Calculated properties

At the DFT (PBEsol) level, LaYScAlO6 [I-4, tetragonal] shows a V/N of 11.5 Å³/atom.
According to DFT (PBE), Fe5Ga3Al2 [C2/m, monoclinic] has a V/N of 12.7 Å³/atom.
At the PET-OMat-S (machine-learned potential) level, CsCl-type CsI [Pm-3m] (at 4.5 GPa) shows a V/N of 39.8 Å³/atom. When CsI (Pm-3m) at ambient pressure is measured, the volume is 47.62 Å³/atom (diffraction).
According to MACE-MPA-0 (machine-learned potential), Na2H8AsPO10 [Pm, monoclinic] (at 9 GPa) has a V/N of 8.8 Å³/atom.
At the DFT (PBE) level, InGaPAs [P3m1, trigonal] shows a V/N of 25.2 Å³/atom.
According to PET-OMAD-S (machine-learned potential), ZrPt3Si3Ge [Pm, monoclinic] (-1% biaxial strain in the (001) plane) has a V/N of 15.6 Å³/atom.
At the SevenNet-0 (machine-learned potential) level, Hg2ZnSTe2 [Imm2, orthorhombic] shows a V/N of 30.9 Å³/atom.
According to DFT (LDA), ZrTiS4 [P-4m2, tetragonal] has a V/N of 18.5 Å³/atom.
At the DFT (PBE) level, LaMnFeIr2As12 [P-1] shows a V/N of 18.1 Å³/atom.
According to DFT (PBEsol), lanthanum niobate (LaNbO4) [Pmc2_1, orthorhombic] has a V/N of 13.6 Å³/atom. Experimentally, LaNbO4 (C2/c) has a volume of 13.95 Å³/atom (diffraction).
According to DFT (PBEsol), W2GeSi3 [Amm2, orthorhombic] (-3% biaxial strain in the (100) plane) has a V/N of 13.1 Å³/atom.
At the DFT (r2SCAN) level, TiNbCu4 [Amm2] (+0.5% biaxial strain in the (001) plane) shows a V/N of 13.5 Å³/atom.